Formula; Symmetry; Method; Remark; Result; observed
Sc2RuIn; P4/mmm; GGA-PBEsol; without LO-TO splitting; highest zone-center phonon frequency 296 cm-1; -
4H-copper; -; MS-B86bl; -; volume 11.5 Å³/atom; Cu (Fm-3m): volume = 11.81 Å³/atom (diffraction)